CdHg3STe3 (R3m) was studied in PET-MAD-S 1.6 (machine-learned potential), where its volume equals 32.9 Å3/atom.

Within r2SCAN, D019 WCo3 (P63/mmc) (under biaxial strain of -1.5% in the (10-10) plane) is found to have a total magnetic moment per atom of 0.34 μB/atom.

Bi1 Ca2 Mg1 N1 (P4/mmm) was studied in HSE06, where its calculated band-gap energy equals 0.00 eV.

Within rSCAN, Ca3PN3 (P4/mmm) (on the lattice of Ca3BN3) is found to have a near-Fermi-level density of states (DOS, window half-width ≈ 0.2 eV) of 0.410 states/eV per atom.

Within HSE06, Cd3 Se1 Te3 Zn1 (R3m) is found to have a calculated lowest direct band-gap energy E_dir of 1.504 eV.

Within PBEsol+SOC, Fe2Pd4CuPt (Cmmm) is found to have a total magnetic moment per atom of 0.95 μB/atom.

Within LDA, manganese sulfide (I-4m2) is found to have a volume of 18.6 Å3/atom. Experimentally, MnS (F-43m) has a volume of 21.95 Å³/atom (diffraction).

Ba1 Ru1 Te1 (P-6m2) was studied in LDA (VWN), where its near-Fermi-level density of states (DOS, window half-width ≈ 0.2 eV) equals 1.170 states/eV per atom, its direction-averaged ω_p equals 4.261 eV, its basal-plane Drude plasma energy ħω_p equals 5.182 eV, its unscreened plasma frequency along c equals 0.866 eV, its ρ × λ (directional average) equals 12.24 10⁻¹⁶ Ω m² and its ab-plane ρ × λ equals 8.294 10⁻¹⁶ Ω m².

Cu1 Hf1 Ir1 (Cmcm) (under biaxial strain of -1.6% in the (010) plane) was studied in AM05, where its volume equals 15.5 Å3/atom.

ordered In0.75Ga0.25Sb (I-42m) was studied in HSE06, where its calculated lowest direct band-gap energy E_dir equals 0.314 eV and its directionally averaged hole effective mass (harmonic mean) equals 0.047 m0.

1T-VS2 (P-3m1) (+2.4% uniaxial strain along [11-20]) was studied in rVV10, where its softest optical mode frequency at q = 0 (negative if unstable) equals 116.6 cm⁻¹.

Cs1 Ga1 Se2 (C2) was studied in PBEsol, where its shear sound speed (polycrystalline) equals 1.073 km/s and its Debye characteristic temperature from elastic data equals 106.8 K.